First-principles data

PdNiSi2 (Pmn2_1), (100) in-plane biaxial strain of +1% by PBE → distance from silicon to the furthest atom in its first coordination sphere 2.715 angstrom, perpendicular strain ε⊥ along the (100) normal -1.428 %
ordered ReSe1.5S0.5, 2D form, both in-plane lattice constants changed by +0.75% by PBEsol → calculated bandgap energy 1.38 eV
PdCuIn4 (I422) by PBEsol → atomic volume 19.5 Å³ per atom
BiYO2Te (I4mm), +1.6% uniaxial strain parallel to [100] by PBE+D3(BJ) → ε(0) 54.0
SrPbY4O8 (Amm2) by MACE-MPA-0 (machine-learned potential) → formation energy per atom -3.16 eV atom⁻¹
cubic perovskite lanthanum aluminium oxide by PBEsol+D3(BJ) → calculated Eg^dir 3.519 eV [experiment: LaAlO3 (R-3c): band gap = 5.6 eV (single crystal, optical measurement)]
SnZnSSe, sheet, +2% uniaxial strain in its plane, at right angles to a shortest lattice vector by PBEsol → calculated Eg^dir 0.762 eV
LiGePO5 (Pnma) by CHGNet 0.3.0 (machine-learned potential) (remark: without LO-TO splitting) → highest Γ-point phonon frequency 1067 cm^-1
TiN (Fm-3m), on the lattice of ZrN by WC → calculated bandgap energy 0.00 eV [experiment: unstrained TiN (phase not stated): band gap = 0 eV (metallic, no gap)]
Mg3Sb2 (trimagnesium diantimonide) (P-3m1), (0001) in-plane biaxial strain of -0.75% by PBEsol (remark: without LO-TO splitting) → highest Γ-point phonon frequency 248 cm^-1
BaHg2Si2Se7 (Pc), (001) in-plane biaxial strain of +1% by PBE → directional harmonic mean hole mass ⟨1/mh*⟩⁻¹ 0.811 m0
Sc4YN5 (Immm) by r2SCAN (remark: doubtful) → CBM effective mass 0.23 m0
CoRu2 (Fm-3m) by PBEsol → formation energy per atom 0.77 eV atom⁻¹
BaZrTe3 (P6_3/mmc) by rSCAN → density of states within about 0.2 eV of the Fermi energy 0.345 states/eV per atom
ferberite (ferrous tungstate) (P2/c), [100]–[010] shear strain: +0.75% by PBE → magnetic moment 0.67 μB/atom
InGaSbBi (R3m) by PBEsol (remark: doubtful) → formation energy per atom 0.04 eV atom⁻¹
rock-salt MgSe (Fm-3m), +2.4% biaxial strain in the (111) plane, other dimensions held by PBE → calculated bandgap energy 1.54 eV [experiment: unstrained MgSe (zincblende, F-43m): band gap = 4.0 eV]
NbMo2 (P-3m1), (0001) in-plane biaxial strain of +1.2% by r2SCAN → lowest q = 0 optical phonon frequency ν_opt (minus sign if imaginary) 194.1 cm^-1
BeSO4 (anhydrous beryllium sulfate) (I-4), at p = 2 GPa by PET-OMAD-S (machine-learned potential) → atomic volume 11.2 Å³ per atom [experiment: BeSO4 (I-4) at ambient pressure: volume = 11.59 Å³/atom (diffraction)]
Hf4Ta3 (Imm2) by PET-OMat-S (machine-learned potential) → lowest q = 0 optical phonon frequency ν_opt (minus sign if imaginary) -52.17 cm^-1
TaWSe4 (P2/m) by rev-vdW-DF2 → density of states within about 0.2 eV of the Fermi energy 0.500 states/eV per atom
Ga3AlSb3As (Amm2), (001) biaxial strain, ε∥ = +2.4%, ε⊥ = 0 by CHGNet 0.3.0 (machine-learned potential) → E_strain 7.985 meV/atom, mean in-plane stress σ∥ (positive = tensile) 1.804 GPa
AuBiSbCl (R3m), at 1 GPa by PBE+D3(BJ) → directional harmonic mean hole mass ⟨1/mh*⟩⁻¹ 0.207 m0
Ru4RhCoAl6 (P4mm), (001) biaxial strain, ε∥ = +2.25%, ε⊥ = 0 by PET-OMat-S (machine-learned potential) → E_strain 17.14 meV/atom, mean in-plane stress σ∥ (positive = tensile) 8.753 GPa